DFT results

## RuHfSn2O6 (space group C2/m, monoclinic)
TPSS results
DOS within ~0.2 eV of EF: 0.340 states/eV per atom
DOS spin polarization near EF: -79.75 %
maximum local spin moment: 1.283 μB

## kesterite-type SnZnCu2Se4, (001) plane strained biaxially by +2%
DFT (PBEsol) results
total energy per atom referenced to zero strain: 3.255 meV per atom
avg. in-plane stress (+ = tension): 1.207 GPa

## O1-NiO2 (space group P-3m1, trigonal), (0001) plane strained biaxially by +1.5%
r²SCAN+rVV10 results
lowest ω_opt(Γ) (< 0 if imaginary): 524.6 cm-1

## Co2PCl (space group R3m, rhombohedral)
rev-vdW-DF2 results
magnetic moment: 0.38 μB per atom

## TiNbSi2 (space group Cmmm, orthorhombic), at the lattice parameters of HfTiSi2
DFT (PBE) results
remark: doubtful
mean Fermi speed: 3.793 10⁵ m/s

## K3Br2I (space group P-6m2)
DFT (PBEsol) results
lowest ω_opt(Γ) (< 0 if imaginary): 43.20 cm-1
direction-averaged optical dielectric constant: 2.744
long-wavelength index of refraction (isotropic average): 1.657
birefringence (ne − no): 0.009

## ordered MgSn0.5Si0.5N2 (space group Ama2, orthorhombic)
MACE-MPA-0 (machine-learned potential) results
Hill shear modulus: 71.61 GPa
Young's modulus (Voigt–Reuss–Hill average): 184.1 GPa
maximum zone-centre phonon frequency ω_max of the modelled cell: 799.0 cm-1
total-energy difference E − E(ordered I-4): 45.68 meV per atom
ν (Hill average): 0.285
polycrystalline longitudinal elastic wave velocity vl: 7.610 km s⁻¹

## Ti2PbSrO6 (space group P4/mmm, tetragonal), (001) plane strained biaxially by -2%
r2SCAN meta-GGA results
volume: 11.8 A^3/atom

## Zr2NbGeO8 (space group Pmm2, orthorhombic)
DFT (PBE) results
remark: doubtful: it includes the strain energy of another functional's geometry
enthalpy of formation: -2.62 eV atom⁻¹

## InLiCs2Cl6 (space group Fm-3m, cubic)
DFT (PBE) results
calculated minimum direct energy gap: 2.766 eV

## CrZrHfN3 (space group P3m1, trigonal)
PET-OMat-S (machine-learned potential) results
enthalpy of formation: -1.35 eV atom⁻¹

## ScLaO3 (space group C2/m, monoclinic), (100) plane strained biaxially by -1.5%
DFT (PBEsol) results
calculated minimum direct energy gap: 3.180 eV
observed: unstrained ScLaO3 (Pnma): band gap = 6.0 eV (onset of optical conductivity)

## AgLiF3 (space group R3c, rhombohedral)
PET-MAD-S 1.6 (machine-learned potential) results
volume: 12.1 A^3/atom

## MoTe2 (space group Pnnm, orthorhombic)
DFT (PBEsol) results
volume: 23.1 A^3/atom
observed: MoTe2 (P63/mmc): volume = 24.96 Å³/atom (diffraction)

## AuCuIn8 (space group C222), -1.5% biaxial strain in the (001) plane
PET-OMat-S (machine-learned potential) results
volume: 24.8 A^3/atom

## Al2GaAuSb4 (space group Cm, monoclinic)
DFT-LDA results
calculated band-gap energy: 0.00 eV